PBEsol gives NbMoN2 (P-6m2) a crystal density of 8.769 g/cm^3, a mean nearest-neighbour distance of 2.181 angstrom, a unit-cell parameter a of 2.891 angstrom, a cell length c of 5.675 angstrom and an average distance from the Nb site to its 6 nearest neighbors of 2.209 angstrom.
r2SCAN gives Nb2SnO6 (P-3m1) (at 4 gigapascals) an orientationally averaged effective hole mass (harmonic average) of 1.461 mₑ.
GFN1-xTB (tight binding) predicts that ordered AlP0.5As0.5 (P3m1) (ε_[0001] = +2%, uniaxial) has a mean atomic volume of 22 Å³ per atom.
optB88-vdW gives Hf2CN (Pmmn) ((100) in-plane biaxial strain of -0.8%) a mean atomic volume of 12 Å³ per atom.
PBEsol gives wurtzite indium mononitride (P63mc) ((0001) in-plane biaxial strain of +1.5%) a lowest optical-branch frequency at the BZ center (negative for an imaginary mode) of 86.87 cm⁻¹.
PBEsol+D3(BJ) predicts that GaBBi2 (P3m1) (+0.8% biaxial strain in the (0001) plane) has a DOS near EF (about ±0.2 eV) of 0.226 states/eV per atom.
PBEsol gives NbSn2 (Fddd) (+2.4% uniaxial strain along [001], other dimensions held) a DOS near EF (about ±0.4 eV) of 0.541 states/eV per atom, a strain-induced change in total energy of 7.367 meV per atom and a longitudinal stress in uniaxial tension (+) or compression (−) of 4.304 GPa.
LDA gives CoAuSe4 (P21/c) a DOS near EF (about ±0.4 eV) of 0.547 states/eV per atom.
LDA predicts that γ-trisilicon tetranitride ((001) in-plane biaxial strain of -1.6%) has a computed minimum direct band gap of 3.209 eV. Experimentally, unstrained Si3N4 (cubic spinel, Fd-3m) has a band gap of 4.8 eV (powder, soft X-ray absorption and emission spectroscopy).
PBEsol gives Co2PtNiSi4 (Pm) (ε_[010] = +2.4%, uniaxial) a computed band-gap energy of 0.0 eV.
r²SCAN+rVV10 gives AlB2N3 (Fmm2) (at 1 gigapascals) a mean atomic volume of 10 Å³ per atom.
SCAN gives zirconium(IV) oxide (C2/m) (with the lattice vectors of TiO2) (remark: doubtful: a control may not isolate what it is meant to, or may not be quite as described) a conduction-band effective mass of 1.57 mₑ.